| crystal | space group | observed | theory | remark | result |
|---|---|---|---|---|---|
| CaBeC₂O₆ | Pc | - | G0W0 from r²SCAN | - | calculated direct–fundamental quasiparticle gap difference (G₀W₀, electron–hole interaction neglected) 0.00 eV |
| CoGa2VTe6 | P3m1 | - | HSE06+D3 | - | ρ_calc 6.24 g cm⁻³ |
| Y₂PrH₆ | Immm | - | r²SCANh | - | formation enthalpy -0.78 eV atom⁻¹ |
| Mn₂PrSrO₅F | P2₁ | - | r2SCAN | 4f moments left out | largest local moment 3.38 Bohr magnetons; magnetisation μ0M 0.77 T; magnitude of the spin polarization at the Fermi level 100 %; energy advantage of parallel spin alignment over the best alternative arrangement 20 meV per magnetic atom |
| Mg₂SiO₄ | P-3m1 | Mg2SiO4 (Pnma): volume 10.37 Å³/atom (diffraction) | r2SCAN | - | volume per atom 10.4 Å3/atom |
| CoNiSi | Pnma | - | r2SCAN | the magnetic order is undecided | largest local moment 1.20 Bohr magnetons; magnetisation μ0M 0.00 T; magnitude of the spin polarization at the Fermi level 0.00 %; energy advantage of parallel spin alignment over the best alternative arrangement -2 meV per magnetic atom |
| Zn₂MgSe₃ | Cc | - | a photovoltaic cell's simulation (drift-diffusion, with HSE06's gap and AMSET on r²SCAN's bands) | - | optical-to-electrical conversion efficiency under 450 nm laser irradiation 64.0 %; FF under 450 nm laser irradiation 84 %; short-circuit current density Jsc normalized to laser irradiance at 450 nm 345 mA/W; Voc (450 nm laser) 2.20 V |
| ZrNiO₃ | Pnma | - | r²SCAN+U | - | ρ_calc 6.27 g cm⁻³ |
| MnCo₂O₄ | P4₁22 | - | r²SCAN+U | - | ρ_calc 5.44 g cm⁻³; decomposition energy ΔEd (compound minus competing phases) -11 meV atom⁻¹ |
| HfInAg₃O₅ | P31m | - | r2SCAN | - | ρ_calc 7.73 g cm⁻³; decomposition energy ΔEd (compound minus competing phases) 19 meV atom⁻¹; cohesive energy of the solid 4.82 eV atom⁻¹ |
| B19 WIr | Pmma | - | r2SCAN | - | compression modulus 359 GPa |
| CuCaO₂ | C2/m | - | r²SCAN+U | - | net spin moment 0.00 Bohr magnetons per atom |